Simulation summary

vdW-DF3-opt2 gives SnSb2Te4 (R-3m, rhombohedral) a volume of 32.3 Å³/atom. In the lab, SnSb2Te4 (R-3m) shows a volume of 31.94 Å³/atom (diffraction). r²SCAN gives the (010) surface of LaNiIn4 (Cmcm) (another cut, no spin) a surface energy of 0.92 J/m2. r²SCAN predicts that TiV2Fe5Ge2 (R-3m) has a magnetic moment of 0.00 μB/atom. r²SCAN gives SrRh2B2 (111) (Fddd, orthorhombic) a work function of 2.65 eV. r²SCAN gives Sr2Pd2Al (101) (Fdd2, orthorhombic) a surface energy of 0.84 J/m2. r²SCAN+rVV10 gives 4H-PbI2 (P63mc, hexagonal) a formation energy of -0.73 eV/atom. When PbI2 (P-3m1) is measured, the formation enthalpy is -175.48 kJ/mol, or -0.60624 eV/atom (298 K). r²SCAN+rVV10 gives Sr2ThP2 (0001) (P-3m1, trigonal) a surface energy of 0.48 J/m2. r²SCAN predicts that TaGa4 (Im-3m) has a formation energy of 0.03 eV/atom. HSE (25% exact exchange in Si, 33% in Ge) defect energies with mass action predicts that annealed Ga-doped Si (Ga content 10^19.75 cm⁻³, growth temperature 1200 °C, hydrogen pressure during growth 10^−1 bar, annealing temperature 300 °C) (remark: in holes, at the solubility limit) has a log10 of the doping limit per cm³ of 20.06. r²SCAN predicts that HfNF (Pmmn, orthorhombic) has a magnetic moment of 0.00 μB/atom. HSE gives zincblende BeSe (F-43m, cubic) a theoretical band gap of 3.48 eV. In experiments on BeSe (F-43m), the band gap is 4.0 eV. r²SCAN gives CsNa2BN2 (I4/mmm, tetragonal) a magnetic moment of 0.00 μB/atom. HSE06 defect energies with mass action gives niobium-doped WSe2 with a dopant concentration of 10^19.5 cm⁻³, annealed at 425 °C after growth at 1000 °C, an anion share of 0.3 and a hydrogen partial pressure of 10^−3.5 bar a log10 of the holes per cm³ of 18.65 and a supersaturation of -0.883 eV. HSE (33% exact exchange) defect energies in mass action gives GaSb grown at 700 °C (anion share 0.82) with Be at a doping level of 10^20.27 cm⁻³ a log10 of the holes per cm³ of 20.26, a log10 of the compensating charge per cm³ of 18.33 and a supersaturation of 0.0303 eV. HSE (33% exact exchange) defect energies in mass action gives GaAs, doped with 10^20.7 cm⁻³ Be, grown at 1000 °C with anion share 0.65 and 10^−1 bar of hydrogen, annealed at 550 °C a log10 of the holes per cm³ of 20.46 and a supersaturation of 0.213 eV. r²SCAN predicts that CsLi3Pt6 (P-62m, hexagonal) has a magnetic moment of 0.00 μB/atom. r²SCAN+rVV10 predicts that PaTe (Pm-3m, cubic) (NM calculation) has a density of 11.64 g/cm³, a cohesive energy of 5.40 eV/atom and a states at Fermi level of 2.717 per eV per atom. r²SCAN+rVV10 gives SrSnAs2 (P2/m, monoclinic) a density of 5.05 g/cm³, an energy above competing phases of 169 meV/atom, a cohesive energy of 3.49 eV/atom and a states at Fermi level of 0.07 per eV per atom. VASP (PBEsol with hybrid band edges) gives ZnTe grown at 850 °C (anion share 1) with Cu at a doping level of 10^19.2 cm⁻³ a log10 of the holes per cm³ of 18.46, a log10 of the solubility per cm³ of 19.72 and a supersaturation of -0.184 eV. a learned potential, on a structure that the potential relaxed and DFT didn't predicts that WB9 (R3m) has a volume by a learned potential, on a structure that it relaxed and DFT didn't of 7.41 Å³ per atom, a formation energy by a learned potential, on a structure that it relaxed and DFT didn't of 0.139 eV per atom and an energy above rivals by a learned potential, on a structure that it relaxed and DFT didn't of 237 meV per atom. GGA-PBE predicts that BaPtCd2 (112) (Cmcm, orthorhombic) has a surface energy of 0.54 J/m2. r²SCAN predicts that LaNi4In (F-43m, cubic) has an energy above competing phases of 42 meV/atom and a states at Fermi level of 0.51 per eV per atom. Our DFT code (r²SCAN, Freysoldt) gives fourfold Cl beside Ti in Y2O3 at Δμ(O) = −4 eV (remark: Fermi level 2 eV below the conduction edge) a formation energy of -0.0346 eV. r²SCAN predicts that protoenstatite (MgSiO3) has a volume of 10.7 Å³/atom. In experiments on it, the volume is 11.19 Å³/atom (diffraction).